kesterite-type copper zinc germanium selenide | DFT (PBEsol) | V/N: 21 A^3/atom [observed: Cu2ZnGeSe4 (I-42m): volume = 21.73 Å³/atom (diffraction)]
magnesium germanium nitride [P63/mmc] | DFT-LDA | V/N: 13 A^3/atom
BeCsI5Mg [P1] | HSE06 hybrid DFT | V/N: 45 A^3/atom
Ba2SeH2 [P-3m1] | HSE06 hybrid DFT | V/N: 27 A^3/atom
Mo4GaGeC2 [P-6m2] | r2SCAN meta-GGA | V/N: 13 A^3/atom
Y2PdAg [Fm-3m] | r2SCAN meta-GGA | V/N: 23 A^3/atom
MgSnV [P4/nmm], at 4 GPa | r2SCAN meta-GGA | V/N: 19 A^3/atom
AsBaFe2P [I4mm] | r2SCAN meta-GGA | V/N: 19 A^3/atom
Bi3Ga3Se2Te4 [P-1] | DFT-LDA | V/N: 28 A^3/atom
CdMgO3Zn [P3m1], -1% biaxial strain in the (0001) plane | r2SCAN meta-GGA | V/N: 13 A^3/atom
Ca8SnGeP2 [I4/mmm], at 3 GPa | AM05 | V/N: 27 A^3/atom
CdS5SeZn5 [P3m1] | optB86b-vdW | V/N: 21 A^3/atom
Co4Si4TaZr [Cmmm], +1.6% biaxial strain in the (001) plane | rev-vdW-DF2 | V/N: 13 A^3/atom
AlNY3 [Pm-3m], -1.6% biaxial strain in the (111) plane | HSE06 hybrid DFT | V/N: 21 A^3/atom
F3O4SbSn3 [R3] | SevenNet-l3i5 (machine-learned potential) | V/N: 20 A^3/atom
CSiTi2 [P63/mmc] | r2SCAN meta-GGA | V/N: 13 A^3/atom
MoNScSn [P-6m2] | r2SCAN meta-GGA | V/N: 16 A^3/atom
Rh2Ta [Cmmm], +1.6% biaxial strain in the (001) plane | HSE06 hybrid DFT | V/N: 15 A^3/atom
AgAs2Sb [I-42d] | r2SCAN meta-GGA | V/N: 27 A^3/atom
Fe2IrRuSn4Sr2 [C222] | r2SCAN meta-GGA (remark: doubtful) | V/N: 23 A^3/atom
Au3Ti2 [P4/nmm] | HSE06 hybrid DFT | V/N: 17 A^3/atom
WCuAl2 [I4/mmm] | r²SCAN+SOC | V/N: 14 A^3/atom
Cd4Al3GaAs4O4 [P1] | DFT (PBEsol) | V/N: 19 A^3/atom
Li2Cu [I4/mmm] | SevenNet-l3i5 (machine-learned potential) | V/N: 16 A^3/atom